Simulation summary

| formula | symmetry | system | lab value | functional | remark | result |
|---|---|---|---|---|---|---|
| orthorhombic ordered Na$_{0.5}$Li$_{0.5}$CrF$_{4}$ | Immm | (100)-plane biaxial strain: +2.4%, cell clamped out of plane | - | revPBE | - | largest on-site spin moment 2.777 μ_B |
| tetragonal Co$_{2}$O$_{6}$Te | P4$_{2}$/mnm | - | - | DFT-r2SCAN | - | largest on-site spin moment 2.980 μ_B |
| rhombohedral BiFe$_{2}$O$_{6}$Sc | R3 | - | - | revTPSS | - | largest on-site spin moment 3.802 μ_B |
| Cr2S3 | R-3 | - | ordered moment = 1.36 μB (β, for Cr, 4.2 K, Cr II site) | DFT-PBEsol | - | largest on-site spin moment 2.357 μ_B |
| triclinic FeO$_{6}$Sc$_{2}$Sr$_{2}$ | P1 | - | - | DFT-r2SCAN | - | largest on-site spin moment 3.990 μ_B |
| monoclinic As$_{2}$CuMnO$_{7}$ | C2 | - | - | DFT-r2SCAN | - | largest on-site spin moment 4.340 μ_B |
| orthorhombic ordered Hf$_{0.5}$Ti$_{0.5}$NbO$_{4}$ | Cmm2 | +3% biaxial strain parallel to (010) | - | DFT (LDA) | - | largest on-site spin moment 0.318 μ_B |
| trigonal FeMo$_{2}$O$_{8}$Rb | P$\bar{3}$m1 | [1$\bar{1}$00] axis strained uniaxially by +1.5% | unstrained FeMo2O8Rb (P-3): ordered moment = 3.9 μB (for Fe) | DFT (LDA) | - | largest on-site spin moment 0.886 μ_B; E(ε) − E(0) 0.987 meV per atom; stress along the uniaxial loading direction (positive for tension) 1.479 GPa |
| monoclinic CoLi$_{3}$Mn$_{4}$O$_{8}$ | C2/m | - | - | DFT-r2SCAN | - | largest on-site spin moment 4.280 μ_B |
| tetragonal ordered Ba$_{0.5}$Ca$_{0.5}$MnO$_{3}$ | P4/mmm | +0.5% biaxial strain parallel to (001) | - | DFT-PBE | not the ground state | largest on-site spin moment 2.441 μ_B; E(ε) − E(0) 0.558 meV per atom; average of the two in-plane principal stresses (tension taken as positive) 1.466 GPa |
| cubic CoCr$_{4}$MgO$_{8}$ | F$\bar{4}$3m | - | - | DFT-r2SCAN | - | largest on-site spin moment 2.900 μ_B |
| trigonal Al$_{2}$F$_{9}$Fe | P$\bar{3}$m1 | (0001)-plane biaxial strain: +2%, cell clamped out of plane | - | DFT-PBE | - | largest on-site spin moment 4.184 μ_B; average of the two in-plane principal stresses (tension taken as positive) 4.671 GPa |
| O3-type CrNaO$_{2}$ | - | - | - | DFT-r2SCAN | not the ground state | largest on-site spin moment 2.894 μ_B |
| orthorhombic Co$_{6}$Eu$_{3}$Sn$_{5}$ | Immm | - | - | PBE+U | - | largest on-site spin moment 6.760 μ_B |
| GdAu2Sn4 | Pnma | - | - | PBE+U | - | largest on-site spin moment 6.970 μ_B |
| orthorhombic C$_{4}$CoY$_{2}$ | Ibam | - | - | DFT-PBE | - | largest on-site spin moment 0.320 μ_B |
| tetragonal BiO$_{6}$Pb$_{2}$V | P4/mmm | P = 12 GPa | - | DFT-HSE06 | not the ground state | largest on-site spin moment 0.791 μ_B |
| cubic Lu$_{6}$Ni$_{8}$Zn$_{15}$ | Fm$\bar{3}$m | - | - | DFT-PBE | - | largest on-site spin moment 0.000 μ_B |
| orthorhombic AgGaO$_{4}$V | Imma | - | - | PBE+U | - | largest on-site spin moment 1.090 μ_B |
| orthorhombic HgMn$_{2}$Te$_{3}$ | Imm2 | - | - | r²SCAN+rVV10 | not the ground state | largest on-site spin moment 4.432 μ_B |
| orthorhombic F$_{8}$MgMn$_{3}$ | Immm | - | - | DFT-PBE | - | largest on-site spin moment 4.564 μ_B |
| tetragonal AgInMn$_{2}$Te$_{4}$ | I$\bar{4}$2m | - | - | DFT-PBE | - | largest on-site spin moment 3.991 μ_B |
| Br$_{2}$Ni | - | freestanding sheet, +2% in-plane uniaxial strain perpendicular to the shortest lattice vector, other dimensions fixed | - | DFT-PBE | - | largest on-site spin moment 1.401 μ_B; E(ε) − E(0) 2.254 meV per atom; σ$_{2D}$ (uniaxial, tensile positive) 0.898 N/m |
| tetragonal MnPbSe$_{2}$ | I4$_{1}$/amd | - | - | DFT (LDA) | - | largest on-site spin moment 4.081 μ_B |
| monoclinic Li$_{2}$O$_{4}$TlV | P2/c | - | - | PBE+U | - | largest on-site spin moment 1.780 μ_B |
| trigonal Ce$_{2}$LuO$_{6}$Y | P3m1 | - | - | DFT-PBEsol | - | largest on-site spin moment 0.886 μ_B |
| cubic Mn$_{4}$Ni$_{3}$O$_{12}$Sr | Im$\bar{3}$ | - | - | PBE+U | - | largest on-site spin moment 3.290 μ_B |
| orthorhombic BrCrS | Pmmn | FM | BrCrS (orthorhombic FeOCl-type, Pmmn): ordered moment = 3.09 μB (for Cr, 1.8 K, neutron powder diffraction) | optB88-vdW | - | largest on-site spin moment 3.045 μ_B |
| hexagonal Ba$_{3}$NiO$_{9}$Re$_{2}$ | P6$_{3}$/mmc | - | - | PBE+U | - | largest on-site spin moment 1.820 μ_B |
| β-O$_{4}$TeV | P2$_{1}$/c | - | - | DFT-r2SCAN | - | largest on-site spin moment 1.050 μ_B |
| rhombohedral AlO$_{3}$V | R3c | FM | - | DFT-r2SCAN | - | largest on-site spin moment 1.878 μ_B |
| Sc3Cr2Si3 | Cmcm | - | - | DFT-PBE | - | largest on-site spin moment 1.880 μ_B |